DFT results

| Crystal | Space group | System | measured | Theory | Remark | Result |
|---|---|---|---|---|---|---|
| ZnCd5S6 | P3m1 | (0001) plane strained biaxially by -1% | - | PBEsol | without LO-TO splitting | highest zone-center phonon 325 cm-1 |
| Bi3SbS6 | - | sheet | - | rSCAN | doubtful | ionization potential 6.3 eV |
| GeSb2SeTe3 | Imm2 | - | - | PET-OMat-S (machine-learned potential) | - | lowest optical phonon at the zone centre (negative if imaginary) -86.71 cm⁻¹ |
| Al3Co | Pm-3m | - | - | PBEsol | - | volume 13 Å³/atom |
| NiCuZn2 | Pmmm | +1.2% biaxial strain in the (010) plane | - | vdW-DF-cx | - | volume 12 Å³/atom |
| ordered SnGe1.5Si0.5N4 | Pm | (001) plane strained biaxially by +1% | - | PBE | - | energy relative to the unstrained cell 1.997 meV/atom; mean in-plane stress, positive in tension 2.466 GPa |
| AlGaInP3 | Cm | (100) plane strained biaxially by -0.75% | - | r²SCAN | - | hole mass (harmonic mean over directions) 0.274 m_e |
| ScNaO2 | I4_1/amd | pressurized to 6 GPa | - | HSE06 | - | theoretical band gap 5.3 eV |
| cubic Pt3Al | - | - | - | PBEsol | - | lowest optical phonon at the zone centre (negative if imaginary) 103.3 cm⁻¹ |
| InAl2P3 | P3m1 | +2% uniaxial strain along [1-100] | - | GFN1-xTB (tight binding) | - | energy relative to the unstrained cell 2.377 meV/atom; uniaxial stress, positive in tension 1.670 GPa |
| TaMo3S6Se2 | P3m1 | (0001) plane strained biaxially by -4.5% | - | GFN1-xTB (tight binding) | doubtful: it relaxed to a cell whose proportions differ from the given one's by over 8% | density of states within about 0.4 eV of the Fermi level 0.224 states/eV per atom; energy relative to the unstrained cell 45.00 meV/atom; mean in-plane stress, positive in tension -9.650 GPa |
| AgLiSe | P2_1 | (001) plane strained biaxially by +1.5% | - | r²SCAN | - | theoretical band gap 0.3 eV |
| PtNi3 | P-6m2 | cell parameters taken from Ni3Fe | unstrained Ni0.75Pt0.25 (alloy): saturation moment per atom 0.44 μB | PBEsol | - | magnetic moment 0.5 μB/atom |
| MnPbCl2I2 | - | ultrathin sheet, in-plane strain: +2.4%, biaxial | - | HSE03 | - | ionization potential 6.7 eV |
| NiCuCoTi | P4mm | cell parameters taken from TiCoCuAl | - | PBEsol | - | resistivity times mean free path, ρλ (mean over directions) 9.670 10⁻¹⁶ Ω m²; resistivity times mean free path, ρλ (in the basal plane) 8.265 10⁻¹⁶ Ω m²; resistivity times mean free path, ρλ (along c) 14.65 10⁻¹⁶ Ω m² |
| P | - | ultrathin sheet | - | r²SCAN | - | electron affinity 4.1 eV |
| Co3La2 | Cmce | (001) plane strained biaxially by -1% | Co3La2 (Cmce): a = 4.853, b = 10.35, c = 7.801 Å (diffraction, on the paper's own axes) | PBEsol | - | lattice constant a 4.645 Å; lattice constant b 10.03 Å; lattice constant c 7.779 Å; density 8.334 g/cm³; mean distance to the nearest neighbour 2.560 Å; shortest distance from La to its first shell of neighbours 2.866 Å |
| Pt2SnS3Se3 | P3m1 | -0.75% [11-20] uniaxial strain | - | r2SCAN+D3(BJ) | - | mean transverse strain 0.315 % |
| Ca2AuInO4 | P4/mmm | - | - | LDA | doubtful: it includes the strain energy of another functional's geometry | formation energy -2.0 eV/atom |
| ordered HgS0.5Se0.5 | P-4m2 | cell parameters taken from Cd2SSe | - | AM05 | - | shear modulus (Hill average) 10.24 GPa; Young's modulus (Hill average) 29.29 GPa; elastic constant C33 79.60 GPa; elastic constant C44 17.81 GPa; transverse speed of sound in a polycrystal 1.126 km/s; elastic Debye temperature 128.1 K |
| SrCaGaTaO6 | I-4 | +2.4% biaxial strain in the (001) plane | - | r²SCAN | doubtful | hole mass (harmonic mean over directions) 1.827 m_e |
| MoCrTaC3 | P3m1 | (0001) plane strained biaxially by +2% | - | PW91 | - | magnetic moment 0.3 μB/atom |
| ordered Sr0.5Ca0.5TiO3 | P4/mmm | - | - | PBE | - | theoretical smallest direct gap 1.924 eV |
| NbBiC2 | P6_3mc | pressurized to 1 GPa | - | PET-OMAD-S+D3(BJ) (machine-learned potential) | - | volume 17 Å³/atom |
| ZrTiO4 | Pmn21 | +0.8% biaxial strain in the (010) plane | - | PET-OMat-S+D3(BJ) (machine-learned potential) | - | energy relative to the unstrained cell 1.352 meV/atom; mean in-plane stress, positive in tension 1.367 GPa |
| ZnSeO4 | Cmcm | - | a = 5.511, b = 8.11, c = 6.585 Å (powder, 302 K, on the paper's own axes) | PBE | - | density 4.455 g/cm³; mean distance to the nearest neighbour 1.735 Å; lattice constant a 5.558 Å; lattice constant b 8.310 Å; lattice constant c 6.726 Å; mean distance from the Zn site to its 6 nearest neighbours 2.147 Å |
| V3MoSe8 | P-6m2 | - | - | rVV10 | - | density of states within about 0.4 eV of the Fermi level 0.337 states/eV per atom; spin polarisation near the Fermi level -18.48 %; largest spin moment on one atom 0.879 μB |
| MgCdO2 | P3m1 | - | - | PBEsol | - | volume 14 Å³/atom |
| Ta4NbC5 | R-3m | - | - | PET-MAD-S 1.6 (machine-learned potential) | - | elastic constant C44 200.2 GPa |
| AuNa2P | Cmcm | -0.5% [001] uniaxial strain | - | PBE | - | lattice constant a 8.749 Å; lattice constant b 6.804 Å; lattice constant c 5.935 Å; density 5.150 g/cm³; mean distance to the nearest neighbour 2.674 Å; shortest distance from P to its first shell of neighbours 2.409 Å |
| PtZrS4 | C2/m | (100) plane strained biaxially by +0.75% | - | PBE+D3(BJ) | - | lattice constant a 12.54 Å; lattice constant b 3.616 Å; lattice constant c 5.897 Å; density 5.662 g/cm³; mean distance to the nearest neighbour 2.451 Å; shortest distance from S to its first shell of neighbours 2.428 Å |
| Ru2TaTi | P4/mmm | +2% [001] uniaxial strain | - | PBE | - | lattice constant a 3.087 Å; lattice constant c 6.436 Å; density 11.67 g/cm³; mean distance to the nearest neighbour 2.693 Å; shortest distance from Ru to its first shell of neighbours 2.675 Å; longest distance from Ru to its first shell of neighbours 3.345 Å |